DFT results

GGA-PBE predicts that Sr2TiSnO6 (space group #225) has a mean high-frequency relative permittivity of 4.944.
GGA-PBEsol gives otavite (CdCO3) a mean high-frequency relative permittivity of 3.387.
Experiment gives ZrO2 (P42/nmc) an electronic permittivity of 4.9 (tetragonal, average over directions). Experiment gives ZrO2 (baddeleyite, P21/c) a size of the birefringence of 0.07 (single crystal, at 589 nm). Experiment gives ZrO2 (tetragonal, P42/nmc) a refractive index of 2.05 (film, visible region, approximate). GGA-PBE gives ZrO2 (space group P42/nmc) a mean high-frequency relative permittivity of 5.486, a direction-averaged n(0) of 2.342 and a refractive index difference ne − no of -0.158.
GGA-PBEsol gives CdMg2ZnO4 (space group #38) a mean high-frequency relative permittivity of 3.907 and a direction-averaged n(0) of 1.977.
GGA-PBEsol gives Al4Sb2AsP (space group #111) (remark: doubtful) a mean high-frequency relative permittivity of 10.90.
Experiment gives AlF3 (R-3c) a refractive index of 1.38 (at 589 nm). GGA-PBEsol predicts that ReO3-type AlF3 has a mean high-frequency relative permittivity of 1.915, a direction-averaged n(0) of 1.384 and a refractive index difference ne − no of 0.000.
GGA-PBE predicts that In4BrCl3 (space group #8) has a mean high-frequency relative permittivity of 5.930 and a direction-averaged n(0) of 2.435.
GGA-PBE predicts that TlInF6 (space group #148) has a mean high-frequency relative permittivity of 2.608 and a direction-averaged n(0) of 1.615.
Measurements on Y2Si2O7 (phase not stated) find a refractive index of 1.738 (at 589 nm, middle principal value). GGA-PBEsol predicts that beta-Y2Si2O7 (space group C2/m) has a mean high-frequency relative permittivity of 3.278 and a direction-averaged n(0) of 1.810.
GGA-PBE predicts that TaNbP2O10 (space group #99) has a mean high-frequency relative permittivity of 3.987, a direction-averaged n(0) of 1.997 and a refractive index difference ne − no of -0.018.
Experimentally, LaAlO3 (R-3c) has an electronic permittivity of 4.51 (perovskite, single crystal, FTIR reflectivity with factorized TO-LO fit) and a refractive index of 2 (single crystal, at 611 nm). GGA-PBEsol gives rhombohedral LaAlO3 a mean high-frequency relative permittivity of 4.755, a direction-averaged n(0) of 2.180 and a refractive index difference ne − no of -0.018.
Measurements on Cs2SnCl6 (Fm-3m) find a refractive index of 1.672 (cubic, at 589 nm). GGA-PBEsol predicts that vacancy-ordered double perovskite Cs2SnCl6 has a mean high-frequency relative permittivity of 2.976, a direction-averaged n(0) of 1.725 and a refractive index difference ne − no of 0.000.